Ga2AlP3 in #8, neutral phosphorus vacancy defect (Vac_P) (site 3 of 6), cell size N_atoms = 36 by GGA-PBEsol -> calculated maximum gap around the Fermi energy 0.860 eV, calculated energy gap between occupied and unoccupied states 0.000 eV
RbAuF6 in R-3, neutral F vacancy, 24-atom cell by GGA-PBEsol -> calculated maximum gap around the Fermi energy 0.884 eV, calculated energy gap between occupied and unoccupied states 0.884 eV
Na2Li2RuO4 in #12, magnesium substitutional on lithium (Mg_Li), site fraction 1/6 by HSE (remark: not the ground state; doubtful) -> calculated maximum gap around the Fermi energy 0.699 eV
K3NaCu2As2 in #6 by SCAN0 -> calculated maximum gap around the Fermi energy 2.544 eV, calculated energy gap between occupied and unoccupied states 2.544 eV
Y3Sc2InN6 in #10 by DD-RSH-CAM -> calculated maximum gap around the Fermi energy 1.584 eV, calculated energy gap between occupied and unoccupied states 1.584 eV
δ-SrSiO3, iron substitutional on silicon (Fe_Si) (site 3 of 3), site fraction 1/6 by HSE -> calculated maximum gap around the Fermi energy 2.390 eV, calculated energy gap between occupied and unoccupied states 2.390 eV, net spin magnetization integrated over the cell 4 μB, largest atomic spin magnetic moment 3.170 μB
cubic Y2O3, cerium substitutional on yttrium (Ce_Y) (site 1 of 2), site fraction 1/16 by optPBE-vdW -> calculated maximum gap around the Fermi energy 3.970 eV, calculated energy gap between occupied and unoccupied states 0.301 eV; vs expt.: undoped Y2O3 (Ia-3): band gap = 5.7 eV
thortveitite-type Sc2Ge2O7, rhodium substitutional on scandium (Rh_Sc), site fraction 1/6 by GGA-PBEsol -> calculated maximum gap around the Fermi energy 1.763 eV, calculated energy gap between occupied and unoccupied states 1.763 eV
ScRhTe in #216 by rev-vdW-DF2 -> calculated maximum gap around the Fermi energy 0.470 eV, calculated energy gap between occupied and unoccupied states 0.470 eV
Sc7AlN8 in #47, neutral nitrogen vacancy defect (Vac_N) (site 3 of 4), cell size N_atoms = 32 by GGA-PBEsol -> calculated maximum gap around the Fermi energy 0.259 eV, calculated energy gap between occupied and unoccupied states 0.000 eV
cubic antiperovskite Ca3GeO, lead substitutional on calcium (Pb_Ca), site fraction 1/21 by MS-B86bl -> calculated maximum gap around the Fermi energy 0.488 eV, calculated energy gap between occupied and unoccupied states 0.488 eV; vs expt.: Ca3GeO (Imma): optical gap = 0.8 eV (from a Tauc plot for a direct gap, at room temperature, by diffuse reflectance, on a pressed powder)
BaO6Br2 in C2/c, neutral Ba vacancy, 36-atom cell by mTASK -> calculated maximum gap around the Fermi energy 5.564 eV, calculated energy gap between occupied and unoccupied states 0.000 eV
In4GaAlN6 in R3, Pb substituting for In (site 2 of 2), 1 in 8 by HSE (remark: doubtful: the moment doesn't fit the electron count, so bands are partly filled on this k-mesh) -> calculated maximum gap around the Fermi energy 0.351 eV, calculated energy gap between occupied and unoccupied states 0.000 eV, net spin magnetization integrated over the cell 0.750 μB, largest atomic spin magnetic moment 0.140 μB
Cd5HgSe4Te2 in #8, neutral tellurium vacancy defect (Vac_Te) (next to 3 Cd and 1 Hg), cell size N_atoms = 36 by HSE12 -> calculated maximum gap around the Fermi energy 1.860 eV, calculated energy gap between occupied and unoccupied states 1.860 eV
Hg2Sb12Se7Te14 in #1, near configuration by HSE06+D3(BJ) -> calculated maximum gap around the Fermi energy 0.616 eV
MgHgZn2Se4 in #121 by SCAN+rVV10 -> calculated maximum gap around the Fermi energy 1.302 eV, calculated energy gap between occupied and unoccupied states 1.302 eV